Calculated properties

r2SCAN meta-GGA run on L12 Pt3Y (space group Pm-3m) finished: V/N = 17.2 A^3/atom; vs observed: volume = 16.93 Å³/atom (diffraction)
r2SCAN meta-GGA run on tetragonal ThGeSb (space group P4/nmm) finished: V/N = 27.3 A^3/atom
DFT (PBE) run on tetragonal IrSr2 (space group I4/mcm) finished: V/N = 30.4 A^3/atom
r2SCAN+rVV10 run on tetragonal TiHf2CsTe2 (space group P4/mmm) finished: V/N = 26.1 A^3/atom
r2SCAN meta-GGA run on tetragonal OsSmSi3 (space group I4mm) finished: V/N = 17.6 A^3/atom
r2SCANh run on hexagonal AlScCO (space group P63mc) finished: V/N = 11.5 A^3/atom; vs observed: AlScCO (R-3m): volume = 11.55 Å³/atom (293 K, diffraction)
r2SCAN meta-GGA run on orthorhombic Al4Cu7Zr2Y2 (space group Cmm2) finished: V/N = 16.4 A^3/atom
r2SCAN meta-GGA run on hexagonal PbPt2Y (space group P63/mmc) finished: V/N = 21.1 A^3/atom
DFT (PBE) run on trigonal Re3Mo9Hf4Y2 (space group P-3m1) finished: V/N = 18.4 A^3/atom
r2SCAN meta-GGA run on trigonal Zr4In2N3 (space group P-3m1) finished: V/N = 15.8 A^3/atom
r2SCAN meta-GGA run on Zn4P6N12S (space group I-43m) finished: V/N = 11.9 A^3/atom
HSE06+D3 run on tetragonal CdCl2 (space group P4/nmm) finished: V/N = 22.7 A^3/atom; vs observed: CdCl2 (R-3m): volume = 24.94 Å³/atom (diffraction)